Simulation summary

Compound; Symmetry; Case; Method; Remark; Result; lab value
B33 HfNi; Cmcm; (010) surface, 14.6 Å film; GGA-PBEsol; -; N(E) within ~0.2 eV of EF 0.756 states/eV per atom; -
IrO2; P42/mnm; neutral O interstitial, 24-atom cell, Ir-rich; r²SCAN+rVV10; doubtful: it includes the strain energy of another functional's geometry; defect formation energy 4.59 eV; -
ordered BeBr₁.₅Cl₀.₅; Cm; -; PBEsol+D3; -; E_form -1.29 eV/atom; -
rock-salt PbSe; Fm-3m; (110) surface, 15.4 Å film; GGA-PBEsol; doubtful: it includes the strain energy of another functional's geometry; surface energy σ 0.51 J/m2; -
CN₂Nb₂V; I4/mmm; -; PET-OMat-S (machine-learned potential); -; cell volume per atom 10.6 A^3/atom; -
chalcopyrite As₂CdGe; -; Ga dopant on a Cd site (Ga(Cd)), with 12.5% gallium; r²SCAN; -; "unit-cell parameter a 5.971 Å; length of lattice vector c 11.32 Å; average nearest-neighbor distance at the 4-coordinate dopant site 2.519 Å; relative change in mean atomic volume -0.350 %"; -
SrAgSF; P4/nmm; (100) surface, 6.1 Å film; GGA-PBEsol; -; conduction band minimum below the vacuum level 3.05 eV; -
CoCuNi(100) surface; I4mm; 6.2 Å thick film; r²SCAN; -; vacuum work function 4.39 eV; -
IrPd₃; Pm3̄m; -; GGA-PBE; -; bulk modulus B 211 GPa; -
kesterite Cu₂S₄SnZn; -; Ga dopant on a Sn site (Ga(Sn)), on 1 of 4 sublattice sites; GGA-PBE; -; "calculated widest band gap in the vicinity of the Fermi level 0.359 eV; calculated gap between the highest occupied and lowest unoccupied levels 0.000 eV"; -
GeSi₅; I4̄m2; neutral Ge vacancy (V(Ge)), 30-atom simulation cell, Ge-rich chemical potentials; MACE-MPA-0 (machine-learned potential); -; defect formation energy 2.52 eV; -
C₅Ta₄W; I4/m; -; GGA-PBE; -; "unit-cell parameter a 7.046 Å; length of lattice vector c 4.453 Å; theoretical density 14.54 g/cc; average distance from each atom to its closest neighbor 2.210 Å; min. internuclear distance 2.205 Å"; -
GeNiPdSi(010) surface; Pmn2₁; 11.5 Å thick film; r²SCAN; doubtful: it includes the strain energy of another functional's geometry; surface energy σ 1.47 J/m2; -
CrB-type CaSi; Cmcm; -; DFT-LDA; doubtful: it includes the strain energy of another functional's geometry; E_form -0.63 eV/atom; formation enthalpy -99.21 kJ/mol (powder, 298 K, Knudsen effusion mass spectrometry and microbalance)
ordered Zr₀.₅Ti₀.₅N; R3̄m; vanadium dopant on a Ti site, with 25% vanadium; DFT-LDA; -; "N(E) within ~0.4 eV of EF 0.413 states/eV per atom; highest spin magnetic moment among all atomic sites 0.000 μB"; -
ordered In₀.₂₅Ga₀.₃₇₅Al₀.₃₇₅N; Pm; neutral In vacancy (V(In)) (site 1 of 2), 32-atom host supercell, chemical potentials taken from the elemental phases; GGA-PBEsol; -; defect formation energy 5.80 eV; -
FeO₆PbSnTa; F4̄3m; -; GGA-PBEsol; "not the ground state; doubtful: the cell and its end members may not have kept one structure"; energy relative to the composition-weighted average of Pb₂FeTaO₆ and Sn₂FeTaO₆ in their Fm3̄m forms 0.131 meV/atom; -
HfN₃Zr₂; P3̄m1; Ta dopant on a Zr site (Ta(Zr)), with 12.5% tantalum; GGA-PBEsol; -; "unit-cell parameter a 3.190 Å; length of lattice vector c 7.842 Å; average nearest-neighbor distance at the 6-coordinate dopant site 2.231 Å; relative change in mean atomic volume -1.100 %"; -
Fe2SbAsS2; P-1; (010) surface, 10.8 Å film; revPBE; doubtful; vacuum work function 4.46 eV; -
Pt5Ni3Ge2Si6; Pm; neutral Ni vacancy (site 2 of 3), 32-atom cell; GGA-PBE; -; N(E) within ~0.4 eV of EF 0.307 states/eV per atom; -
ordered In₀.₅Ga₀.₅P₀.₂₅Sb₀.₂₅As₀.₅; C2; -; revPBE; doubtful: it includes the strain energy of another functional's geometry; E_form -0.24 eV/atom; -
ReSTe; R3m; free-standing 2D crystal, thickness 1 layer; DFT-LDA; doubtful; vacuum work function 4.88 eV; -
FeNiPt₂; P4/mmm; Pd dopant on a Ni site (Pd(Ni)), on 1 of 8 sublattice sites; DFT-LDA; not the ground state; substitution energy E_sub 0.24 eV; -
In(001) surface; I4̄3d; 3.9 Å thick film; r²SCAN; -; vacuum work function 4.41 eV; In (I4/mmm): work function 4.12 eV